## TiV2Ru (F-43m)
MS1 results
mean density of states in a window of roughly ±0.2 eV centred on EF: 1.158 states/eV per atom
average electron speed at the Fermi level: 3.745 10⁵ m/s

## TaPt (Cmcm), +1.5% biaxial strain in the (010) plane
PET-OMAD-S (machine-learned potential) results
remark: without LO-TO splitting
maximum zone-center phonon frequency (no LO-TO splitting): 177 1/cm

## thallium(I) hexafluoroantimonate (TlSbF6) (C2/m)
sX-LDA results
calculated energy band gap: 4.86 eV

## MgMnNi4Au2N2 (I4/mmm)
PBEsol+SOC results
remark: not the ground state
mean density of states in a window of roughly ±0.2 eV centred on EF: 0.559 states/eV per atom
max. atomic spin moment ms: 3.139 μB
magnitude of the largest atomic orbital magnetic moment: 0.025 μB

## Ba2Zn4AlGaGe2 (Amm2), on the lattice of Ba2Zn4AlGaSn2
DFT-PBEsol results
softest optical mode frequency at q = 0 (negative if unstable): 44.75 1/cm

## FeAsSiO (P4mm)
PBEsol+DMFT results
remark: not the ground state
max. long-lived d moment (PM state): 3.673 μB
largest equal-time local magnetic moment of any d shell: 3.713 μB

## CaGe2Zn2 (I4/mmm)
HSE12 results
calculated energy band gap: 0.00 eV

## Hf3C2N (P-3m1), +1.8% shear strain between [0001] and [1-100]
r2SCAN+SOC results
calculated energy band gap: 0.00 eV

## Na3Ca3P2Sb (P-62m)
DFT-r2SCAN results
crystal density: 2.799 g cm⁻³
average distance from each atom to its closest neighbor: 2.969 Å
cell length a: 7.573 Å
cell parameter along the c axis: 4.454 Å
mean Ca–neighbor distance (15 nearest neighbors): 3.495 Å

## Sr3CaMg2Se6 (C2)
AM05 results
volume: 26.2 Å³/atom

## Co2PdPt5 (I4/mmm), +2.4% uniaxial strain along [001]
DFT-PBEsol results
softest optical mode frequency at q = 0 (negative if unstable): 56.24 1/cm

## Zr2Tl (I4/mmm)
HISS results
volume: 22.9 Å³/atom

## Cu2ZnIn2Se5 (Cm)
r2SCAN+D3(BJ)-ATM results
remark: doubtful: so small a gap may close between the k-points
calculated energy band gap: 0.03 eV

## Cs2SnZn2Te4 (C2/m)
SCAN+rVV10 results
remark: doubtful
electron effective mass m*: 0.36 m_e

## Zr2TiSe3Te3 (P3m1)
rVV10 results
softest optical mode frequency at q = 0 (negative if unstable): 20.76 1/cm

## Ba3SrBi2In2S10 (Cm)
DFT-r2SCAN results
static dielectric constant ε0: 30.6

## Bi2SnO5 (Cmc21)
DFT-HSE06 results
formation energy per atom: -1.24 eV/atom

## In3AlAs3Sb (Pmm2)
PET-MAD-S 1.6 (machine-learned potential) results
softest optical mode frequency at q = 0 (negative if unstable): 47.02 1/cm

## YAlO2S (P4mm)
DFT-r2SCAN results
volume: 14.6 Å³/atom

## SrMg2Ti2O7 (Imm2), -1% uniaxial strain along [100]
DFT-PBEsol results
volume: 11.0 Å³/atom

## Sn2ZrS3Te3 (P3m1)
rVV10 results
mean density of states in a window of roughly ±0.2 eV centred on EF: 0.362 states/eV per atom
arithmetic mean of the Voigt and Reuss shear moduli: 12.52 GPa
Hill Young's modulus EH: 32.99 GPa
elastic tensor component C11: 66.28 GPa
elastic tensor component C12: 23.64 GPa
elastic tensor component C13: 17.93 GPa

## SrCuO2 (Cmcm), -1% biaxial strain in the (010) plane
DFT-PBEsol results
total energy per atom referenced to zero strain: 1.455 meV atom⁻¹
half-trace of the in-plane stress tensor (compression negative): -1.577 GPa

## Hf5Zn (P-62m)
optB86b-vdW results
mean density of states in a window of roughly ±0.2 eV centred on EF: 0.798 states/eV per atom

## Hf3Co4Zn (R-3m)
DFT-PBEsol results
softest optical mode frequency at q = 0 (negative if unstable): 90.79 1/cm

## metallic silver (Ag) (Fm-3m), -0.8% uniaxial strain along [111]
AM05 results
volume: 16.6 Å³/atom
expt.: unstrained Ag (Fm-3m): volume 17.06 Å³/atom (diffraction)

## NaMgBN2 (I-4m2)
DFT-HSE06 results
calculated minimum direct band gap: 4.083 eV

## MgScIrCu (F-43m)
DFT-r2SCAN results
formation energy per atom: -0.54 eV/atom

## RbCd2BO3BrCl (R3)
AM05 results
bulk modulus: 23 GPa

## Hf2CrIn (P4/mmm), +2.4% uniaxial strain along [100], other dimensions held
rev-vdW-DF2 results
mean density of states in a window of roughly ±0.2 eV centred on EF: 0.738 states/eV per atom
average electron speed at the Fermi level: 3.101 10⁵ m/s
total energy per atom referenced to zero strain: 6.563 meV atom⁻¹
uniaxial tensile stress (negative in compression): 4.607 GPa

## chalcopyrite CuTlSe2
PET-OMAD-S (machine-learned potential) results
arithmetic mean of the Voigt and Reuss shear moduli: 18.05 GPa
Hill Young's modulus EH: 48.81 GPa
elastic tensor component C11: 67.55 GPa
elastic tensor component C12: 47.98 GPa
elastic tensor component C13: 48.95 GPa
elastic tensor component C33: 69.38 GPa

## zinc-blende cadmium(II) sulfide (F-43m), -0.5% uniaxial strain along [001]
LAK results
total energy per atom referenced to zero strain: 0.053 meV atom⁻¹
uniaxial tensile stress (negative in compression): -0.107 GPa

## HfTi2Zn3 (P4/mmm)
DFT-HSE06 results
softest optical mode frequency at q = 0 (negative if unstable): 100.3 1/cm